Computed values

Formula  Space group  System  experiment  Functional  Result
Zr2PbSrO6  Pmm2  -2.4% strain applied along the [010] axis  -  DFT (PBE)  volume 15 Å³ per atom
Ca5Co3Ge4O16  P-1  -  -  r2SCAN meta-GGA  largest spin moment on one atom 2.700 μB
magnesium dichloride (MgCl2)  -  2D sheet  -  DFT (PBE)  ionization energy 8.8 eV
Zn2STe  P3m1  at 1 GPa  -  Stillinger-Weber (force field)  volume 24 Å³ per atom
TiO2-II  Pbcn  +0.5% uniaxial strain along [001]  unstrained TiO2 (P42/mnm): volume = 10.39 Å³/atom (300 K, diffraction)  PET-MAD-S 1.6 (machine-learned potential)  volume 10 Å³ per atom
CSi2N4  P2_1/m  -  -  PET-OMAD-S (machine-learned potential)  formation energy -0.6 eV per atom
HgSnSTe  P4/mmm  -  -  DFT (PBEsol)  density of states within about 0.2 eV of the Fermi level 0.375 states/eV per atom; mean Fermi velocity 7.046 10⁵ m/s
ordered Ba0.5Sr0.5Hf0.5Ti0.5O3  F-43m  -  -  r2SCAN meta-GGA  formation energy -3.5 eV per atom